A-type Ce2O3 was studied in DFT (PBEsol), where its unit-cell parameter a equals 3.789 Å, its c-axis lattice parameter equals 5.933 Å, its crystallographic density D_x equals 7.389 g cm⁻³, its average distance from each atom to its closest neighbor equals 2.357 Å and its average distance from Ce to its 7 nearest neighbors equals 2.443 Å. In the lab, Ce2O3 (P-3m1) shows a = 3.88, c = 6.06 Å (D5_2 type, trigonal) and a density of 6.86 g/cm³ (trigonal).

D019 Ti3Sn (space group P63/mmc) was studied in r2SCAN meta-GGA, where its unit-cell parameter a equals 5.891 Å, its c-axis lattice parameter equals 4.752 Å, its crystallographic density D_x equals 6.099 g cm⁻³, its average distance from each atom to its closest neighbor equals 2.916 Å and its average distance from Ti to its 12 nearest neighbors equals 2.932 Å. In experiments on it, a = 5.93, c = 4.77 Å (DO19) and the density is 6 g/cm³.

Within r2SCAN meta-GGA, Zr8NiPtGa2 (space group P422) is found to have a unit-cell parameter a of 6.674 Å, a c-axis lattice parameter of 5.361 Å, a crystallographic density D_x of 7.809 g cm⁻³, an average distance from each atom to its closest neighbor of 2.758 Å and an average distance from Ga to its 10 nearest neighbors of 2.842 Å.

Within r2SCAN meta-GGA, Nb2Se3 (space group P21/m) is found to have a unit-cell parameter a of 6.603 Å, a unit cell dimension b of 3.471 Å, a c-axis lattice parameter of 9.282 Å, a crystallographic density D_x of 6.803 g cm⁻³, an average distance from each atom to its closest neighbor of 2.578 Å and a conventional-cell β of 104.1 deg. Measurements on Nb2Se3 (P21/m) find a = 6.503, b = 3.434, c = 9.215 Å (diffraction, on the paper's own axes) and a density of 7.012 g/cm³ (Mo2S3 type, X-ray density, X-ray diffraction).

PdAuNiSn2 (space group P3m1) was studied in r2SCAN meta-GGA, where its unit-cell parameter a equals 4.394 Å, its c-axis lattice parameter equals 5.503 Å, its crystallographic density D_x equals 10.82 g cm⁻³, its average distance from each atom to its closest neighbor equals 2.657 Å and its average distance from Pd to its 11 nearest neighbors equals 2.798 Å.

Within r2SCAN meta-GGA, PtNi4 (space group I4/m) is found to have a unit-cell parameter a of 5.679 Å, a c-axis lattice parameter of 3.604 Å, a crystallographic density D_x of 12.28 g cm⁻³, an average distance from each atom to its closest neighbor of 2.485 Å and an average distance from Ni to its 12 nearest neighbors of 2.540 Å.

Within r2SCAN meta-GGA, NiAu2Zn (space group P4/mmm) is found to have a unit-cell parameter a of 3.962 Å, a c-axis lattice parameter of 3.745 Å, a crystallographic density D_x of 14.63 g cm⁻³, an average distance from each atom to its closest neighbor of 2.726 Å and an average distance from Au to its 12 nearest neighbors of 2.751 Å.

Within r2SCAN meta-GGA, CoCu3 (space group I4/mmm) is found to have a unit-cell parameter a of 3.610 Å, a c-axis lattice parameter of 7.076 Å, a crystallographic density D_x of 8.987 g cm⁻³, an average distance from each atom to its closest neighbor of 2.527 Å and an average distance from Cu to its 12 nearest neighbors of 2.536 Å.

Mn2FeIr2CoGa2 (space group P-4m2) was studied in r2SCAN meta-GGA (remark: doubtful: the cell's symmetry or starting geometry may have kept it from a lower structure), where its unit-cell parameter a equals 4.276 Å, its c-axis lattice parameter equals 5.797 Å and its average distance from each atom to its closest neighbor equals 2.576 Å.

Within r2SCAN meta-GGA, hexagonal HfB2 is found to have a unit-cell parameter a of 3.137 Å, a c-axis lattice parameter of 3.479 Å, a crystallographic density D_x of 11.21 g cm⁻³, an average distance from each atom to its closest neighbor of 2.044 Å and an average distance from Hf to its 12 nearest neighbors of 2.511 Å. Measurements on HfB2 (P6/mmm) find a = 3.141 Å (hexagonal) and a density of 11.01 g/cm³.

Within r2SCAN meta-GGA, FeCo2Ga (space group Fm-3m) is found to have a unit-cell parameter a of 5.669 Å, a crystallographic density D_x of 8.877 g cm⁻³, an average distance from each atom to its closest neighbor of 2.455 Å and an average distance from Ga to its 8 nearest neighbors of 2.455 Å. In experiments on FeCo2Ga (Fm-3m), a = 5.737 Å (diffraction).

Within r2SCAN meta-GGA, AuCu3 (space group I4/mmm) is found to have a unit-cell parameter a of 3.742 Å, a c-axis lattice parameter of 7.469 Å, a crystallographic density D_x of 12.31 g cm⁻³, an average distance from each atom to its closest neighbor of 2.643 Å and an average distance from Cu to its 12 nearest neighbors of 2.644 Å.

MgNbCo2 (space group Fm-3m) was studied in DFT (PBEsol), where its unit-cell parameter a equals 5.967 Å, its crystallographic density D_x equals 7.349 g cm⁻³, its average distance from each atom to its closest neighbor equals 2.584 Å and its average distance from Co to its 8 nearest neighbors equals 2.584 Å.

D022 NbPd3 (space group I4/mmm) was studied in r2SCAN meta-GGA, where its unit-cell parameter a equals 3.900 Å, its c-axis lattice parameter equals 8.029 Å, its crystallographic density D_x equals 11.21 g cm⁻³, its average distance from each atom to its closest neighbor equals 2.758 Å and its average distance from Pd to its 12 nearest neighbors equals 2.785 Å. Experiment gives NbPd3 (I4/mmm) a = 3.87, c = 7.96 Å (diffraction).

Within r2SCAN meta-GGA, Au2Al (space group Pnma) is found to have a unit-cell parameter a of 6.845 Å, a unit cell dimension b of 3.238 Å, a c-axis lattice parameter of 8.925 Å, a crystallographic density D_x of 14.13 g cm⁻³, an average distance from each atom to its closest neighbor of 2.649 Å and an average distance from Al to its 9 nearest neighbors of 2.743 Å.

LiNbO3-type ZnTiO3 (space group R3c) was studied in HSE06 hybrid DFT, where its unit-cell parameter a equals 5.088 Å, its c-axis lattice parameter equals 13.73 Å, its crystallographic density D_x equals 5.217 g cm⁻³, its average distance from each atom to its closest neighbor equals 1.887 Å and its average distance from Zn to its 6 nearest neighbors equals 2.135 Å. Experimentally, it has a = 5.095, c = 13.718 Å (powder X-ray diffraction). Experimentally, ZnTiO3 (R-3) has a density of 5.16 g/cm³.

β-CuCNS (space group R3m) was studied in HSE06 hybrid DFT, where its unit-cell parameter a equals 3.891 Å, its c-axis lattice parameter equals 16.42 Å, its crystallographic density D_x equals 2.814 g cm⁻³, its average distance from each atom to its closest neighbor equals 1.476 Å and its mean nearest-neighbor distance d_NN(S) equals 1.664 Å. When it is measured, a = 3.857, c = 16.449 Å (3-layer polytype, powder X-ray diffraction). When CuCNS (phase not stated) is measured, the density is 2.85 g/cm³ (288 to 298 K).

Within HSE06+D3, a 2D slab of GeP (bilayer, 0° twist, P over deeper-lying P) is found to have a unit-cell parameter a of 3.617 Å, an average distance from each atom to its closest neighbor of 2.333 Å, a z_max − z_min of the atomic positions of 12.49 Å and a vertical separation of the two layer centers of 7.959 Å.

Zn4SSeTe2 (space group I-4) was studied in HSE06 hybrid DFT, where its unit-cell parameter a equals 5.852 Å, its c-axis lattice parameter equals 11.67 Å, its crystallographic density D_x equals 5.216 g cm⁻³, its average distance from each atom to its closest neighbor equals 2.458 Å and its average distance from Zn to its 4 nearest neighbors equals 2.537 Å.

Within r2SCAN meta-GGA, Ni2Ga2Al (space group P-3m1) is found to have a unit-cell parameter a of 4.015 Å, a c-axis lattice parameter of 4.837 Å, a crystallographic density D_x of 6.981 g cm⁻³, an average distance from each atom to its closest neighbor of 2.414 Å and an average distance from Ga to its 11 nearest neighbors of 2.657 Å.

Ta2GaC (space group R3m) was studied in r2SCAN meta-GGA, where its unit-cell parameter a equals 3.089 Å, its c-axis lattice parameter equals 20.59 Å, its crystallographic density D_x equals 12.99 g cm⁻³, its average distance from each atom to its closest neighbor equals 2.334 Å and its average distance from Ta to its 3 nearest neighbors equals 2.180 Å. When Ta2GaC (P63/mmc) is measured, the density is 13.05 g/cm³ (theoretical density from lattice parameters).

anatase-type SnO2 (space group I41/amd) was studied in DFT (PBEsol), where its unit-cell parameter a equals 4.015 Å, its c-axis lattice parameter equals 10.26 Å, its crystallographic density D_x equals 6.051 g cm⁻³, its average distance from each atom to its closest neighbor equals 2.065 Å and its average distance from Sn to its 6 nearest neighbors equals 2.071 Å. As measured, SnO2 (P42/mnm) has a density of 6.99 g/cm³.

Sr2AgPdAu8 (space group P-6m2) ((2+2) SL) was studied in r2SCAN meta-GGA (remark: doubtful: differences from other cells or methods may come from unequal k-meshes, smearings or other settings), where its unit-cell parameter a equals 5.606 Å, its c-axis lattice parameter equals 18.52 Å, its average distance from Pd to its 6 nearest neighbors equals 2.802 Å and its average distance from Ag to its 6 nearest neighbors equals 2.838 Å.

YbPdPtPb (space group P4/mmm) ((1+1) SL) was studied in r2SCAN meta-GGA, where its unit-cell parameter a equals 4.320 Å.

Within HSE06 hybrid DFT, MgHgS2 (space group I-42d) is found to have a unit-cell parameter a of 5.771 Å, a c-axis lattice parameter of 11.64 Å, a crystallographic density D_x of 4.951 g cm⁻³, an average distance from each atom to its closest neighbor of 2.478 Å and an average distance from Hg to its 4 nearest neighbors of 2.567 Å.

A sheet of ZrSeHI (two layers, turned 180°, Se over H) was studied in HSE06+D3, where its unit-cell parameter a equals 3.668 Å, its z_max − z_min of the atomic positions equals 11.11 Å and its vertical separation of the two layer centers equals 7.315 Å.

Within r2SCAN meta-GGA, Ba3SrCa4Sn4 (space group Pm) is found to have a unit-cell parameter a of 8.789 Å, a unit cell dimension b of 5.283 Å, a c-axis lattice parameter of 9.670 Å, a crystallographic density D_x of 4.197 g cm⁻³, an average distance from each atom to its closest neighbor of 3.350 Å and a conventional-cell β of 90.22 deg.

AgSbTe (space group Pnma) was studied in r2SCAN meta-GGA, where its unit-cell parameter a equals 13.40 Å, its unit cell dimension b equals 4.576 Å, its c-axis lattice parameter equals 6.511 Å, its crystallographic density D_x equals 5.944 g cm⁻³, its average distance from each atom to its closest neighbor equals 2.764 Å and its average distance from Te to its 4 nearest neighbors equals 2.777 Å.

RbGdSeS (space group P2/m) was studied in DFT (PBEsol), where its unit-cell parameter a equals 7.171 Å, its unit cell dimension b equals 4.142 Å, its c-axis lattice parameter equals 8.087 Å, its crystallographic density D_x equals 5.121 g cm⁻³, its average distance from each atom to its closest neighbor equals 2.935 Å and its conventional-cell β equals 107.2 deg.

Within r2SCAN meta-GGA, anti-CdI2-type Ti2O is found to have a unit-cell parameter a of 2.957 Å, a c-axis lattice parameter of 4.820 Å, a crystallographic density D_x of 5.082 g cm⁻³, an average distance from each atom to its closest neighbor of 2.145 Å and an average distance from Ti to its 3 nearest neighbors of 2.145 Å. As measured, it has a = 2.96 Å (anti-CdI2 type, 298 K) and a density of 5 g/cm³ (hexagonal, X-ray density).

Within r²SCAN+D3(BJ), 3R-NbSe2 (space group R3m) is found to have a unit-cell parameter a of 3.458 Å, a c-axis lattice parameter of 19.15 Å, a crystallographic density D_x of 6.299 g cm⁻³, an average distance from each atom to its closest neighbor of 2.597 Å and an average distance from Se to its 3 nearest neighbors of 2.598 Å. When it is measured, a = 3.459 Å (3R). When NbSe2 (P63/mmc) is measured, the density is 6.28 g/cm³.

VCoGe2 (space group P4/nmm) was studied in r2SCAN meta-GGA, where its unit-cell parameter a equals 3.630 Å, its c-axis lattice parameter equals 8.161 Å, its crystallographic density D_x equals 7.879 g cm⁻³, its average distance from each atom to its closest neighbor equals 2.466 Å and its average distance from Ge to its 4 nearest neighbors equals 2.444 Å.